Simulation summary

formula, space group, system, lab value, functional, remark, result
ordered Ge0.25Si0.75O2, C2, "neutral copper interstitial, 24-atom cell", -, PBEsol+U, -, calculated widest gap near the Fermi level 1.811 eV; calculated gap between filled and empty levels 0.511 eV
BiO2TeY, I4mm, -, -, r2SCAN+D3(BJ)-ATM, -, calculated widest gap near the Fermi level 1.306 eV; calculated gap between filled and empty levels 1.306 eV
GeS, -, two-dimensional crystal, -, HSE06, -, calculated widest gap near the Fermi level 2.431 eV; calculated gap between filled and empty levels 2.431 eV
ordered Si0.5Sn0.5, P3m1, -, -, r2SCAN+D3(BJ), -, calculated widest gap near the Fermi level 0.694 eV; calculated gap between filled and empty levels 0.694 eV
ZnAlGaSe4, I-4, "Ge substituting for Ga, 1 in 5", -, r²SCAN, -, calculated widest gap near the Fermi level 1.339 eV; calculated gap between filled and empty levels 0.398 eV
ZnCr2O4, I41/amd, "neutral O interstitial, 28-atom cell", -, revPBE, -, calculated widest gap near the Fermi level 1.329 eV; calculated gap between filled and empty levels 1.329 eV
Mo3Se2Te6W, Pm, "neutral tungsten antisite on the molybdenum site (site 2 of 3), 24-atom cell", -, HSE06, -, calculated widest gap near the Fermi level 1.201 eV; calculated gap between filled and empty levels 1.201 eV
WMoS2Te2, P3m1, -, -, PBE+D3(BJ), -, calculated widest gap near the Fermi level 0.415 eV; calculated gap between filled and empty levels 0.415 eV
ordered Ga0.75Al0.25As, P1, "neutral aluminum monovacancy, under +1% of biaxial strain in the (001) plane ({311} on the underlying cubic axes), 32-atom cell", "Ga0.75Al0.25As (alloy, F-43m): band gap 1.81 eV (film, 300 K, direct, reflectivity)", r2SCAN+D4, -, calculated widest gap near the Fermi level 0.934 eV; calculated gap between filled and empty levels 0.000 eV
ordered W0.5Mo0.5Se2, P-6m2, "selenium-site antimony (next to 3 W), 1 in 16", "W0.5Mo0.5Se2 (monolayer, P63/mmc): optical gap 1.65 eV (monolayer, 12 K, photoluminescence)", GFN1-xTB (tight binding), -, calculated widest gap near the Fermi level 0.415 eV; calculated gap between filled and empty levels 0.000 eV
CsKSBr3I3, R3m, "Rb substituting for Cs, 1 in 4", -, PBEsol, -, calculated widest gap near the Fermi level 0.632 eV; calculated gap between filled and empty levels 0.632 eV
MoNa2O4, I41/amd, -, "MoNa2O4 (Fd-3m): optical gap 4.57 eV (absorption edge from [F(R)hv]^2 plot, UV-Vis diffuse reflectance)", HSE06@PBE, -, calculated widest gap near the Fermi level 6.290 eV; calculated gap between filled and empty levels 6.290 eV
WMoS2Se2, P3m1, "neutral Cu interstitial, 24-atom cell", "WMoS2Se2 (alloy, P63/mmc): optical gap 1.74 eV (nanostructure, UV-Vis absorbance)", LDA, -, calculated widest gap near the Fermi level 0.505 eV; calculated gap between filled and empty levels 0.000 eV
CdMgO3Zn, P3m1, "neutral cadmium antisite on the magnesium site, 24-atom cell", -, HSE06@PBE, -, calculated widest gap near the Fermi level 1.788 eV; calculated gap between filled and empty levels 1.788 eV
Hf3N8Si3, R3, "nitrogen-site germanium (next to 2 Si), 1 in 16", -, PBE, -, calculated widest gap near the Fermi level 1.173 eV; calculated gap between filled and empty levels 0.165 eV
ordered Si0.5Ge0.5, P-6m2, "silicon-site indium, 1 in 18", "Si0.5Ge0.5 (alloy, amorphous): optical gap 1.43 eV (film, hydrogenated a-Si,Ge:H, about 50 at.% Ge, magnetron sputtered, Tauc plot)", r²SCAN, -, calculated widest gap near the Fermi level 0.366 eV; calculated gap between filled and empty levels 0.000 eV
Ge2N4Sn, P21/m, "germanium-site antimony (site 1 of 2), 1 in 12", -, PBEsol, -, calculated widest gap near the Fermi level 0.857 eV; calculated gap between filled and empty levels 0.000 eV
ordered Ga1.5Al0.5O3, R3, -, "Ga1.5Al0.5O3 (alloy, monoclinic beta, C2/m): band gap 5.15 eV (film, XPS energy loss onset)", HSE06@PBE, -, calculated widest gap near the Fermi level 5.203 eV; calculated gap between filled and empty levels 5.203 eV
β-BiKS2, -, "neutral copper interstitial, 28-atom cell", "undoped BiKS2 (R-3m): band gap 1.55 eV (powder, diffuse reflectance)", PBEsol, -, calculated widest gap near the Fermi level 1.279 eV; calculated gap between filled and empty levels 0.000 eV
Al2Ga3InN6, Cm, "neutral aluminum monovacancy (site 1 of 2), 36-atom cell", -, HSE06@PBE, -, calculated widest gap near the Fermi level 0.923 eV; calculated gap between filled and empty levels 0.432 eV; net spin moment of the cell 3 μB; largest spin moment on one atom 0.230 μB
MoSeTe, P-6m2, -, -, revPBE, -, calculated widest gap near the Fermi level 0.591 eV; calculated gap between filled and empty levels 0.591 eV
GeSb2Se2Te2, -, "tellurium-site bismuth (site 1 of 2) in a sheet, 1 in 8", -, rVV10, "doubtful: the moment doesn't fit the electron count, so bands are partly filled on this k-mesh", calculated widest gap near the Fermi level 0.597 eV; calculated gap between filled and empty levels 0.000 eV
Li5NCl2, R-3m, "Si substituting for N, 1 in 4", -, PBE0, doubtful, calculated widest gap near the Fermi level 0.716 eV; net spin moment of the cell 1 μB
In4SSe2Te, P3m1, -, -, HSE06@PBE, -, calculated widest gap near the Fermi level 0.621 eV; calculated gap between filled and empty levels 0.621 eV
Al3AsP2, P3m1, "neutral phosphorus monovacancy (site 1 of 2), 24-atom cell", -, r²SCAN, "doubtful: the moment doesn't fit the electron count, so bands are partly filled on this k-mesh", calculated widest gap near the Fermi level 0.369 eV; calculated gap between filled and empty levels 0.000 eV
GeSSe, C2, "neutral Ge-on-S antisite, 36-atom cell", -, PBEsol, -, calculated widest gap near the Fermi level 1.156 eV; calculated gap between filled and empty levels 1.156 eV
ordered Cd0.75Hg0.25Te, R3m, "tellurium-site chlorine (site 4 of 4), 1 in 16", "Cd0.75Hg0.25Te (alloy, F-43m): optical gap 1.15 eV (film, electrodeposited as x = 0.72, annealed at 300 C with Hg loss, optical absorption)", AM05, -, calculated widest gap near the Fermi level 0.350 eV; calculated gap between filled and empty levels 0.000 eV
Mg3ZnO4, Cmmm, "neutral Zn-on-Mg antisite (site 2 of 2), 32-atom cell", -, r²SCAN, -, calculated widest gap near the Fermi level 3.957 eV; calculated gap between filled and empty levels 3.957 eV
β-ClHfN, -, under +1.6% of biaxial strain in the (0001) plane (on the ordered crystal's own axes), "unstrained ClHfN (β, R-3m): band gap 3.5 eV (indirect, approximate)", HSE06@PBE, -, calculated widest gap near the Fermi level 3.370 eV; calculated gap between filled and empty levels 3.370 eV
ordered GaP0.5As0.5, P3m1, -, "GaP0.5As0.5 (alloy, F-43m): band gap 2.0 eV (300 K)", PBE0, -, calculated widest gap near the Fermi level 2.408 eV; calculated gap between filled and empty levels 2.408 eV
ordered Mg0.5Zn0.5O, P3m1, "neutral zinc monovacancy, 36-atom cell", "Mg0.5Zn0.5O (alloy): band gap 4.5 eV (film, metastable solid solution)", LDA, -, calculated widest gap near the Fermi level 1.987 eV; calculated gap between filled and empty levels 0.000 eV
AlGa4InP6, P1, "neutral gallium antisite on the phosphorus site (site 2 of 6), 24-atom cell", -, HSE06, -, calculated widest gap near the Fermi level 0.866 eV; calculated gap between filled and empty levels 0.000 eV; net spin moment of the cell 0.000 μB; largest spin moment on one atom 0.000 μB